LaBiAl2O6 [P4/mmm] was studied in r²SCAN, where its electron effective mass m* equals 0.44 m₀.
CsSnBr2I [Amm2] (+1% uniaxial strain along [001]) was studied in GGA-PBEsol, where its unit cell dimension a equals 6.181 Å, its length of lattice vector b equals 8.083 Å, its cell parameter along the c axis equals 8.217 Å, its crystal density equals 4.355 g cm⁻³, its mean NN distance equals 3.155 Å and its distance from cesium to the closest atom in its first coordination shell equals 4.042 Å.
InAl2As3 [P3m1] was studied in WC, where its atomic volume equals 24 Å^3/atom.
ordered InGa0.5Al0.5Se3 [R3] was studied in GGA-PBEsol, where its atomic volume equals 23 Å^3/atom.
ordered SrHf0.5Ti0.5O3 [Amm2] (-3% biaxial strain in the (001) plane) was studied in SevenNet-0 (machine-learned potential), where its atomic volume equals 13 Å^3/atom.
Au4In7Sb [Amm2] (-3% uniaxial strain along [010]) was studied in vdW-DF2 (remark: doubtful), where its DOS near EF (about ±0.4 eV) equals 0.316 states/eV per atom.
Within optB88-vdW, ordered PtS0.2Se1.2Te0.6 [P3m1] (+1% biaxial strain in the (0001) plane) is found to have a DOS near EF (about ±0.4 eV) of 0.345 states/eV per atom.
tetradymite-type Sb2SeTe2 was studied in PET-OMAD-S+D3(BJ) (machine-learned potential) (remark: without LO-TO splitting), where its highest phonon wavenumber at q = 0 (without LO–TO splitting) equals 176 cm⁻¹. Experimentally, Sb2SeTe2 (R-3m) has a highest zone-centre phonon of 168 cm⁻¹ (rhombohedral tetradymite-type, 300 K, polarised micro-Raman).
Within GGA-PBEsol, zinc gallium selenide [Ama2] (+0.5% biaxial strain in the (001) plane) is found to have a d_max from Se to its first coordination shell of 2.488 Å and an out-of-plane strain ε⊥ for the (001) orientation of -0.453 %.
ordered Al0.25In0.75P0.25As0.75 [Pm] (at 4.5 GPa) was studied in GGA-PBE (remark: doubtful), where its hole eff. mass (directional harmonic avg.) equals 0.112 m₀.
PbMn5SeTe5 [P3m1] was studied in GGA-PBE (remark: doubtful), where its DOS near EF (about ±0.4 eV) equals 0.335 states/eV per atom and its spin polarisation of the electronic states near the Fermi level equals -27.84 %.
Within PW91+U, cubic perovskite BaMoO3 [Pm-3m] (at 15 GPa) is found to have an atomic volume of 13 Å^3/atom.
Within rev-vdW-DF2, GaB5N3As3 [P-6m2] is found to have a calculated direct gap Eg,dir of 0.267 eV.
Co3Au5 [P4mm] was studied in EAM (force field), where its B0 equals 176 GPa.
Within GGA-PBEsol, tetragonal barium titanate (+2% biaxial strain in the (001) plane) is found to have a frequency of the lowest Γ-point optical mode (negative values denote imaginary frequencies) of -239.0 cm⁻¹, an average high-frequency dielectric constant of 6.540 and a directionally averaged long-wavelength refractive index of 2.557. In experiments on unstrained BaTiO3 (P4mm), the electronic permittivity is 5.4 and the refractive index is 2.365 (at 546 nm).
PtPdSe4 [P21/c] (+1% uniaxial strain along [001]) was studied in rev-vdW-DF2, where its unit cell dimension a equals 7.753 Å, its length of lattice vector b equals 5.782 Å, its cell parameter along the c axis equals 5.977 Å, its crystal density equals 7.655 g cm⁻³, its mean NN distance equals 2.455 Å and its distance from platinum to the closest atom in its first coordination shell equals 2.468 Å.